According to DFT (r2SCAN), the molybdenum niobium nitride MoNbN (P3m1) (on the lattice of TaNbN) has a density of electronic states g(E) within roughly 0.2 eV on either side of the Fermi level of 0.649 states/eV per atom and an avg. Fermi velocity v_F of 5.465 10⁵ m/s.
According to DFT-PBEsol, K2NiF4-type Sr₂MoO₄ (-1.5% biaxial strain in the (001) plane) has a density of electronic states g(E) within roughly 0.2 eV on either side of the Fermi level of 0.291 states/eV per atom, an energy difference ΔE with respect to the unstrained lattice of 7.419 meV atom⁻¹ and a direction-averaged in-plane stress σ_ip (positive for tension) of -5.756 GPa.
According to DFT-PBE, the Nb-V-Ga compound NbVGa₆ (C2/m) has a density of electronic states g(E) within roughly 0.2 eV on either side of the Fermi level of 0.197 states/eV per atom.
Measurements on Pd (Fm-3m) find a shear modulus of 48 GPa (fcc, 293 K), a Young's modulus of 124 GPa (fcc), a C11 of 234.1 GPa (0 K, low-temperature limit) and a C12 of 176 GPa (single crystal, 300 K). At the DFT (LDA) level, Pd (Fm-3m) shows a density of electronic states g(E) within roughly 0.2 eV on either side of the Fermi level of 2.041 states/eV per atom, an avg. Fermi velocity v_F of 3.032 10⁵ m/s, a G_VRH of 57.00 GPa, a VRH Young's modulus of 158.2 GPa, an elastic modulus C11 of 275.8 GPa and an elastic modulus C12 of 214.1 GPa.
At the DFT-PBEsol level, the Mo-Ru compound MoRu (R-3m) shows a density of electronic states g(E) within roughly 0.2 eV on either side of the Fermi level of 1.037 states/eV per atom, an avg. Fermi velocity v_F of 5.410 10⁵ m/s and a total energy with respect to the Amm2 structure of -32.42 meV atom⁻¹.
According to DFT (LDA), the Pd-Ag-Cu-In compound Pd₃AgCuIn (P3m1) has a density of electronic states g(E) within roughly 0.2 eV on either side of the Fermi level of 0.349 states/eV per atom.
According to DFT (r2SCAN), the Pt-Cu-Al compound PtCu₃Al₆ (Pm) has a density of electronic states g(E) within roughly 0.2 eV on either side of the Fermi level of 0.246 states/eV per atom.
According to r2SCAN+rVV10, V₂SSe₃ (P3m1) has a density of electronic states g(E) within roughly 0.2 eV on either side of the Fermi level of 0.141 states/eV per atom, an electron spin polarization in an energy window around E_F of -33.47 % and a highest spin moment of any atom of 1.066 μB.